r2SCAN meta-GGA predicts that YF₃ in P-3c1 has an atomic volume of 11.5 Å3/atom. Measurements on YF3 (Pnma) find a volume of 11.96 Å³/atom (diffraction).
r2SCAN meta-GGA gives AlMnTh in Imma an atomic volume of 20.9 Å3/atom.